[rev-vdW-DF2] TaMo5 (space group Cmmm): density of states within about 0.2 eV of the Fermi energy = 0.531 states/eV per atom
[r2SCAN] ZrWSn2Se3S5 (space group P1): density = 5.046 g/cm3, mean nearest-neighbor separation = 2.495 Å, length of lattice vector a = 7.230 Å, cell parameter along the b axis = 7.432 Å, unit cell dimension c = 7.493 Å, mean interatomic distance between sulfur and its 3 nearest neighbouring atoms = 2.552 Å
[rVV10] 1T-TaTe2 (space group P-3m1): mean atomic volume = 28.2 Å³ per atom; vs measured: TaTe2 (C2/m): volume = 26.32 Å³/atom (diffraction)
[HSE06] InLuSe2 (space group R3m), +1% biaxial (0001) strain at constant perpendicular cell length: lowest q = 0 optical phonon frequency ν_opt (minus sign if imaginary) = 37.02 cm^-1
[PBEsol] PdBaAs (space group P-6m2) (remark: without LO-TO splitting): top zone-centre optical mode = 209 cm^-1
[MACE-MPA-0 (machine-learned potential)] In2Ba (space group P63/mmc): arithmetic mean of the Voigt and Reuss shear moduli = 26.06 GPa, polycrystalline Young's modulus (Hill) = 60.49 GPa, second-order elastic constant C11 = 64.34 GPa, second-order elastic constant C12 = 22.06 GPa, second-order elastic constant C13 = 13.89 GPa, second-order elastic constant C33 = 45.26 GPa
[r2SCAN] PdCaO3 (space group C2/m): ΔE_f = -1.54 eV atom⁻¹
[PBEsol] MgCl2 (space group P42/mnm): lowest q = 0 optical phonon frequency ν_opt (minus sign if imaginary) = 13.62 cm^-1